First-principles data

Within PBEsol0, tetragonal Pb2HfTiO6 (P4/mmm) (optimization started from an orthorhombic Pmmm cell) is found to have a calculated smallest direct gap of 3.505 eV.

Within PET-MAD-S 1.6 (machine-learned potential), triclinic ZrW3O8 (P1) is found to have a bulk modulus of 234 GPa.

monoclinic Ta3Nb2P5 (Cm) was studied in PBEsol, where its mean distance from the P site to its 6 nearest neighbours equals 2.520 Å.

delta′-niobium nitride was studied in PET-MAD-S 1.6 (machine-learned potential), where its energy relative to the rocksalt structure equals -205.7 meV/atom.

Within LDA, CoPd2Ni (P4/mmm) (+3% biaxial strain in the (110) plane) is found to have a density of states within about 0.2 eV of the Fermi level of 1.694 states/eV per atom, a spin polarisation near the Fermi level of -78.51 % and a largest spin moment on one atom of 1.967 μB.

tetragonal Sr2PbNbO6 (I4/m) was studied in MACE-MPA-0 (machine-learned potential), where its volume equals 15.3 Å³/atom.

Within PET-OMat-S (machine-learned potential), trigonal WMoB (P3m1) is found to have an elastic constant C44 of 123.3 GPa, a Poisson's ratio (Hill average) of 0.295, a longitudinal speed of sound in a polycrystal of 5.865 km/s, a transverse speed of sound in a polycrystal of 3.162 km/s and an elastic Debye temperature of 447.0 K.

zinc-blende germanium carbide (F-43m) (under biaxial strain of -2.25% in the (110) plane) was studied in LDA, where its hole mass (harmonic mean over directions) equals 0.413 m_e, its energy relative to the unstrained cell equals 19.91 meV/atom and its mean in-plane stress, positive in tension equals -11.77 GPa.

orthorhombic Cs2Te3 (Cmc2_1) (+2.25% shear deformation between [100] and [010]) was studied in PBEsol, where its mean electron effective mass equals 0.57 m_e.

Within PBE, rhombohedral PbSi4C5 (R3m) (under biaxial strain of +2.4% in the (0001) plane) is found to have a strain normal to the (0001) plane of -0.529 %.

Within PBEsol, trigonal ThSn2O6 (P-31m) is found to have an elastic Debye temperature of 409.4 K.

Within MACE-MPA-0+D3(BJ) (machine-learned potential), orthorhombic Ga2AlBN4 (Pmm2) is found to have a volume of 11.7 Å³/atom.

Within PBE+D3(BJ), trigonal Nb2Mo2S3Se5 (P3m1) is found to have a formation energy of -0.87 eV/atom.

rhombohedral Ag3Cu2NiSn2 (R3m) was studied in r²SCAN (remark: doubtful: it includes the strain energy of another functional's geometry), where its formation energy equals 0.17 eV/atom.

Within BLYP, tetragonal NaScTi2O6 (I-42m) is found to have a mean electron effective mass of 1.27 m_e.

Within PBEsol, M'-lutetium tantalate (+2% axial strain along [010] at fixed cross-section) is found to have a mean distance to the nearest neighbour of 1.974 Å, a shortest distance from Lu to its first shell of neighbours of 2.224 Å and a longest distance from Lu to its first shell of neighbours of 2.608 Å.

Within PBEsol, rhombohedral CdHgS2 (R3m) is found to have a lattice constant a of 4.148 Å, a lattice constant c of 20.26 Å, a density of 6.223 g/cm³ and a mean distance to the nearest neighbour of 2.534 Å.

rhombohedral Mg3Zn4O7 (R3m) (R3m chemical order, 29% hetero-pairs) was studied in rigid-ion Morse (force field) (remark: without LO-TO splitting), where its highest zone-center phonon frequency equals 715 cm-1.

trigonal CrFeAs2 (P-3m1) ((0001)-plane biaxial strain: +1.5%, cell clamped out of plane) was studied in PBE, where its mean distance to the nearest neighbour equals 2.473 Å, its shortest distance from As to its first shell of neighbours equals 2.441 Å and its longest distance from As to its first shell of neighbours equals 2.572 Å.

trigonal InAlN2 (P3m1) (-1.5% uniaxial deformation along [0001]) was studied in PBEsol, where its lattice constant a equals 3.321 Å, its lattice constant c equals 5.367 Å, its density equals 5.502 g/cm³, its mean distance to the nearest neighbour equals 1.947 Å, its shortest distance from N to its first shell of neighbours equals 1.856 Å and its longest distance from N to its first shell of neighbours equals 2.163 Å.

rhombohedral NaAgCl2 (R-3m) was studied in PBE0 (remark: doubtful: it includes the strain energy of another functional's geometry), where its energy relative to the P3m1 order equals 0.869 meV/atom.

triclinic Si3GeN4SeO (P1) (under biaxial strain of -0.75% in the (100) plane) was studied in r²SCAN, where its lattice constant a equals 4.902 Å, its lattice constant b equals 5.489 Å, its lattice constant c equals 5.512 Å, its density equals 3.971 g/cm³, its mean distance to the nearest neighbour equals 1.760 Å and its shortest distance from Se to its first shell of neighbours equals 2.227 Å.

AgIn3 (I4/mmm) was studied in optB88-vdW, where its volume equals 24.7 Å³/atom.

trigonal Co2Pd (P-3m1) was studied in PBEsol, where its lattice constant a equals 2.588 Å, its lattice constant c equals 6.204 Å, its density equals 10.35 g/cm³, its mean distance to the nearest neighbour equals 2.457 Å, its shortest distance from Pd to its first shell of neighbours equals 2.588 Å and its longest distance from Pd to its first shell of neighbours equals 2.633 Å.

rutile tantalum dioxide (P4_2/mnm) (at p = 6 GPa) was studied in PBEsol, where its volume equals 11.4 Å³/atom. When TaO2 (I41/a) at ambient pressure is measured, the volume is 11.31 Å³/atom (diffraction).

Within PBE, Sn4SSe3 (P4/mmm) is found to have a volume of 26.9 Å³/atom.

Ga3AlN3Sb (P3m1) was studied in LDA, where its density of states within about 0.2 eV of the Fermi level equals 0.158 states/eV per atom.

orthorhombic GeZrO4 (Cmmm) (+2% uniaxial deformation along [010]) was studied in GW (G0W0 from LDA), where its calculated band gap equals 3.11 eV.

orthorhombic Zn3SeTe2 (Cmc2_1) was studied in PBE+D3, where its formation energy equals -0.39 eV/atom.

Within PBE, trigonal Ga2AsSb (P3m1) is found to have a lowest optical phonon at the zone centre (negative if imaginary) of 44.79 cm⁻¹.

Within HSE06@PBE, rhombohedral LaAgO2 (R-3m) (-2% uniaxial deformation along [0001]) is found to have a calculated smallest direct gap of 4.266 eV.

cubic calcium titanate (Pm-3m) (with the lattice vectors of PbTiO3) was studied in PBEsol0, where its calculated smallest direct gap equals 4.358 eV. Experiment gives unstrained CaTiO3 (orthorhombic perovskite, Pnma) a smallest direct gap of 3.5 eV (Gamma-Gamma, approximate).